Computed values

Formula & Space group & Case & Method & Remark & Result & expt. \\
\hline
In1 S1 & C2/m & with the lattice vectors of InSe & vdW-DF-cx & without LO-TO splitting & top zone-centre optical mode 264 cm-1 & unstrained In1 S1 (Pnnm): highest zone-centre phonon 317.6 cm⁻¹ (single crystal, 300 K, Raman scattering) \\
cubic SrTiO3 & Pm-3m & optimization started from an orthorhombic Pmmm cell & MACE-MPA-0 (machine-learned potential) & - & mean atomic volume 12 Å³/atom & volume 11.91 Å³/atom (diffraction) \\
Al1 Sb1 & I-4m2 & - & r2SCAN & - & ρ_calc 5.314 g/cm³; average nearest-neighbor distance ⟨dNN⟩ 2.830 Å; unit-cell parameter a 5.438 Å; c 3.143 Å; mean distance between the aluminum site and the 6 closest atoms 2.935 Å & Al1 Sb1 (F-43m): density 4.26 g/cm³ (300 K) \\
C49 HfSi2 & - & - & MACE-MPA-0 (machine-learned potential) & - & mean atomic volume 16 Å³/atom & volume 16.23 Å³/atom (diffraction) \\
Nb1 Ta5 & Pmm2 & - & PBEsol & - & ρ_calc 15.38 g/cm³; average nearest-neighbor distance ⟨dNN⟩ 2.690 Å; unit-cell parameter a 2.690 Å; unit-cell parameter b 4.808 Å; c 8.330 Å; average Ta-site bond length (first coordination sphere) 2.974 Å & - \\
Al2 C1 O1 Zr4 & P-3m1 & - & PBEsol & - & average DOS within approximately ±0.4 eV of the Fermi level 0.455 states/eV per atom & - \\
Mo1 Se4 Ti1 & - & sheet, with the lattice vectors of HfTiSe4 & revPBE & - & total magnetic moment per atom 0.2 μ_B/atom & - \\
Ni3 Ru3 Sc1 Zr1 & P-4m2 & +1.6% [110] uniaxial strain, lateral dimensions fixed & PBEsol & - & average nearest-neighbor distance ⟨dNN⟩ 2.661 Å; minimum first-shell coordination distance d_min of Zr 2.699 Å; maximum distance from Zr to its first-shell neighbors 2.760 Å & - \\
gray Se & - & - & PBE & doubtful & vL (polycrystal) 2.117 km s⁻¹; S-wave velocity of the polycrystalline material 1.263 km s⁻¹; θD from elastic constants 135.6 K & longitudinal speed of sound 3350 m/s (293 K), Debye temperature 151.7 K (0 to 4.5 K, calorimetric); Se (amorphous): transverse speed of sound 0.96 km/s (290 K) \\
O5 V1 W1 & I4mm & - & PBE & - & unit-cell parameter a 5.129 Å; c 8.998 Å; ρ_calc 4.416 g/cm³; average nearest-neighbor distance ⟨dNN⟩ 1.831 Å; minimum first-shell coordination distance d_min of V 1.807 Å; maximum distance from V to its first-shell neighbors 1.844 Å & - \\
Ge1 Ni1 Pt3 Si3 & Pm & uniaxially strained by +2% along [001] & PET-OMat-S (machine-learned potential) & - & E_strained − E_unstrained 2.839 meV atom⁻¹; uniaxial stress (+ tensile, − compressive) 2.930 GPa & - \\
Mo1 S3 Se1 W1 & P3m1 & (0001) biaxial strain, ε = -0.8% & PBE+D3(BJ) & - & out-of-plane strain ε⊥ for the (0001) orientation 0.283 % & - \\